First-principles data

We ran DFT (PBEsol) on Zr3Ir2CuAl3 (P-62m) (remark: without LO-TO splitting) and found that its highest zone-center phonon frequency is 310 cm⁻¹.

When kesterite Ag2ZnSiS4 is calculated with r2SCAN meta-GGA (remark: without LO-TO splitting), the highest zone-center phonon frequency is 496 cm⁻¹.

We ran PBEsol+D3(BJ) on Cs2SrF4 (I4/mmm) (biaxially strained by -0.5% in the (001) plane) (remark: without LO-TO splitting) and found that its highest zone-center phonon frequency is 454 cm⁻¹.

We ran PET-MAD-S 1.6 (machine-learned potential) on NbAlC (P4/nmm) (remark: without LO-TO splitting) and found that its highest zone-center phonon frequency is 733 cm⁻¹.

When HfTiSn2C4 (P3m1) is calculated with PET-MAD-S 1.6+D3(BJ) (machine-learned potential) (remark: without LO-TO splitting), the highest zone-center phonon frequency is 712 cm⁻¹.

When HfIr2 (Cmmm) is calculated with MACE-MPA-0 (machine-learned potential) (remark: without LO-TO splitting), the highest zone-center phonon frequency is 161 cm⁻¹.

When GePTe3 (R-3) (biaxially strained by -3% in the (0001) plane) is calculated with DFT-LDA (remark: without LO-TO splitting), the highest zone-center phonon frequency is 295 cm⁻¹.

We ran DFT (PBEsol) on AlAs (P42/mnm) (remark: without LO-TO splitting) and found that its highest zone-center phonon frequency is 373 cm⁻¹. In experiments on AlAs (zinc blende, F-43m), the highest zone-centre phonon is 363 cm⁻¹ (Raman).

When PbGe3Si (Imm2) (-3% uniaxial strain parallel to [010]) is calculated with r2SCAN meta-GGA (remark: without LO-TO splitting), the highest zone-center phonon frequency is 420 cm⁻¹.

When ScRuCo2C (P4/mmm) is calculated with PET-OMat-S (machine-learned potential) (remark: without LO-TO splitting), the highest zone-center phonon frequency is 545 cm⁻¹.

When MoGeO2 (C2/m) (-3% biaxial (010) strain at constant perpendicular cell length) is calculated with HSE06 hybrid DFT (remark: doubtful; without LO-TO splitting), the highest zone-center phonon frequency is 637 cm⁻¹.

When Ni2SiO4 (Fd-3m) is calculated with DFT (PBEsol) (remark: without LO-TO splitting), the highest zone-center phonon frequency is 793 cm⁻¹. Experimentally, Ni2SiO4 (Fd-3m) has a highest zone-centre phonon of 848 cm⁻¹ (Raman).

When Pt2IrGe (Fmmm) is calculated with PET-OMat-S (machine-learned potential) (remark: without LO-TO splitting), the highest zone-center phonon frequency is 255 cm⁻¹.

We ran r2SCAN meta-GGA on Ba4SiGeS4Se4 (Pm) (remark: without LO-TO splitting) and found that its highest zone-center phonon frequency is 519 cm⁻¹.

When NbPt3 (Pm-3m) (-0.5% biaxial strain in the (001) plane) is calculated with r2SCAN meta-GGA (remark: without LO-TO splitting), the highest zone-center phonon frequency is 167 cm⁻¹.

When TiCoSi (P4/nmm) (under 10 GPa pressure) is calculated with BEEF-vdW (remark: without LO-TO splitting), the highest zone-center phonon frequency is 449 cm⁻¹.

When PtNiSe4 (C2/m) is calculated with r²SCAN+D3(BJ) (remark: without LO-TO splitting), the highest zone-center phonon frequency is 270 cm⁻¹.

We ran HSE06 hybrid DFT on Be2Cd3Se5 (R3m) (remark: without LO-TO splitting) and found that its highest zone-center phonon frequency is 555 cm⁻¹.

When SrPtGa2Si (I4mm) is calculated with PET-OMAD-S (machine-learned potential) (remark: without LO-TO splitting), the highest zone-center phonon frequency is 335 cm⁻¹.

We ran DFT (PBEsol) on ScGaN2 (P2/m) (remark: without LO-TO splitting) and found that its highest zone-center phonon frequency is 692 cm⁻¹.

We ran DFT (PBEsol) on CaGa2O4 (Fd-3m) (remark: without LO-TO splitting) and found that its highest zone-center phonon frequency is 686 cm⁻¹.

We ran AM05 on ordered Sn0.25Si0.75 (Pmmn) (remark: without LO-TO splitting) and found that its highest zone-center phonon frequency is 490 cm⁻¹.

We ran PET-OMat-S (machine-learned potential) on kesterite-type Cu2ZnSnSe4 (+1% biaxial (100) strain at constant perpendicular cell length) (remark: without LO-TO splitting) and found that its highest zone-center phonon frequency is 204 cm⁻¹. In experiments on unstrained Cu2ZnSnSe4 (I-4), the highest zone-centre phonon is 236 cm⁻¹ (powder, Raman).

When YRuIrGa2 (I-4m2) is calculated with HSE06 hybrid DFT (remark: without LO-TO splitting), the highest zone-center phonon frequency is 282 cm⁻¹.

When ZrSi3CGe3 (Amm2) is calculated with PET-OMAD-S (machine-learned potential) (remark: without LO-TO splitting), the highest zone-center phonon frequency is 757 cm⁻¹.

We ran HSE06 hybrid DFT on LaMnFeSi2 (I-4m2) (remark: without LO-TO splitting) and found that its highest zone-center phonon frequency is 348 cm⁻¹.

When TaIr (I41/amd) is calculated with DFT (PBEsol) (remark: without LO-TO splitting), the highest zone-center phonon frequency is 213 cm⁻¹.

We ran HISS on MgTi2Rh (P4mm) (under 6 GPa pressure) (remark: without LO-TO splitting) and found that its highest zone-center phonon frequency is 354 cm⁻¹.

When NaLi2Zr3Rh3Sn3 (Imm2) (under 3 GPa pressure) is calculated with DFT (PBEsol) (remark: without LO-TO splitting), the highest zone-center phonon frequency is 407 cm⁻¹.

We ran rVV10 on Li2Al2SeTe3 (P3m1) (remark: without LO-TO splitting) and found that its highest zone-center phonon frequency is 327 cm⁻¹.

When Cu2Al3 (P-3m1) (same cell size and shape as Ru2Al3) is calculated with optPBE-vdW (remark: without LO-TO splitting), the highest zone-center phonon frequency is 316 cm⁻¹.

When CaScCu2Ga2 (P-3m1) is calculated with DFT (PBEsol) (remark: without LO-TO splitting), the highest zone-center phonon frequency is 246 cm⁻¹.